crystal & symmetry & case & method & remark & volume [Å³/atom] & experiment \\
\hline
hexagonal Ge1 Si2 Ti6 & P$\bar{6}$2m & - & LDA & - & 15.1 & - \\
trigonal Sr-Y-Al compound Sr$_3$YAl$_8$ & P3m1 & - & PET-OMat-S (machine-learned potential) & - & 22.9 & - \\
cubic Li-Rh-In compound Li$_2$RhIn & F$\bar{4}$3m & - & LDA & - & 14.6 & - \\
cubic BaFeO$_3$ & Pm$\bar{3}$m & - & r²SCAN & - & 12.2 & BaFeO3 (R3m): volume = 13.08 Å³/atom (293 K, diffraction) \\
tetragonal Ag1 Au1 Br3 Cl2 Cs3 & I4mm & - & r2SCAN+D4 & - & 36.8 & - \\
cubic Mn-Ga compound MnGa$_4$ & Im$\bar{3}$m & - & HSE06 & - & 18.1 & - \\
tetragonal Mg$_2$ZnCdSe$_4$ (magnesium zinc cadmium selenide) & I$\bar{4}$ & - & MACE-MPA-0 (machine-learned potential) & - & 27.0 & - \\
NaGaTe2 & P-3m1 & - & BEEF-vdW & - & 28.7 & - \\
La2Mn2O3Te2 & I4/mmm & -1.6% biaxial strain in the (100) plane & GGA-PBEsol & - & 18.6 & - \\
CrB-type SrSi & Cmcm & - & HSE06 & - & 27.6 & volume = 27.64 Å³/atom (diffraction) \\
tetragonal Ba-Mg-Cu compound BaMg$_2$Cu$_2$ & I4/mmm & - & optB88-vdW & - & 23.6 & - \\
triclinic S1 Se1 & P1 & +3% biaxial strain in the (010) plane & PET-MAD-S 1.6+D3(BJ) (machine-learned potential) & doubtful: it relaxed to a cell whose proportions differ from the given one's by over 8% & 27.2 & - \\
tetragonal La1 Li1 O1 Se1 & P4/nmm & - & LDA & - & 17.8 & - \\
trigonal Ru-Ir-Ag compound RuIr$_2$Ag & P3m1 & - & GGA-PBEsol & - & 14.5 & - \\
orthorhombic ZrMnFeP$_2$ (zirconium manganese iron phosphide) & F222 & - & AM05 & - & 12.6 & - \\
monoclinic Au$_3$BiTe$_4$ (gold bismuth telluride) & C2/m & - & r²SCAN & - & 27.7 & - \\